InGaScAlO6 (space group Cm), +1.2% biaxial strain in the (001) plane by r²SCAN => hole conductivity effective mass (directional harmonic mean) 2.793 m₀
SiSn (space group P6₃/mmc) by r²SCAN+D3(BJ)-ATM => bulk modulus B0 71 GPa
Cd₅HgS₂Se₄ (space group P3m1), +1.6% equibiaxial strain in (0001) by PBE => computed Eg (direct) 0.231 eV
NaCl-type magnesium telluride, initial structure: rock salt by LDA => bulk modulus B0 53 GPa
face-centered cubic palladium by RPBE => cell volume per atom 15.7 Å³/atom; vs lab value: volume 14.75 Å³/atom (diffraction)
PdF2-type magnesium fluoride, 10 GPa by PBEsol => cell volume per atom 9.3 Å³/atom; vs lab value: MgF2 (P42/mnm) at ambient pressure: volume 10.73 Å³/atom (diffraction)
ferroelectric LiTaO3 (space group R3c), +0.75% uniaxial strain along [11-20] by PET-MAD-S 1.6+D3(BJ) (machine-learned potential) (remark: without LO-TO splitting) => highest-frequency Γ mode without LO–TO splitting 911 cm^-1
NaSbSeTe, two-dimensional crystal, uniaxial Δa/a0 = -1.2%, with a the shortest lattice vector by HSEsol => VBM depth below vacuum 4.72 eV
BaMg2Bi2 (space group P-3m1), +2.4% uniaxial strain along [0001] by GW (G₀W₀@LDA) => computed Eg 1.09 eV
w-BN (space group P63mc), +1% uniaxial strain along [0001] by r²SCAN => ΔE vs. the undeformed cell 1.784 meV per atom, longitudinal stress in uniaxial tension (+) or compression (−) 10.17 GPa
Ag₆I₂STe (space group C2), -2.25% [001] uniaxial strain by PBE0@PBE => computed Eg 1.93 eV
B2 GaRu by RPBE => E_form -0.26 eV per atom; vs lab value: formation enthalpy -70.8 kJ/mol (give or take 0.024, by direct synthesis calorimetry)
CdMgO₃Zn (space group P3m1), -1% equibiaxial strain in (112̄0) by PBE+D3(BJ) => computed Eg 1.17 eV
indium monotelluride (space group Fm3̄m) by PBE+D3(BJ) (remark: doubtful) => energy relative to the P63/mmc phase -32.70 meV per atom
scandium aluminate (space group Cm), -1.5% equibiaxial strain in (100) by rigid-ion Morse (force field) => cell volume per atom 11.1 Å³/atom; vs lab value: unstrained ScAlO3 (Pnma): volume 9.30 Å³/atom (293 K, diffraction)
cubic gallium arsenide, -3% [001] uniaxial strain by RPBE => cell volume per atom 24.2 Å³/atom; vs lab value: unstrained GaAs (F-43m): volume 22.59 Å³/atom (diffraction)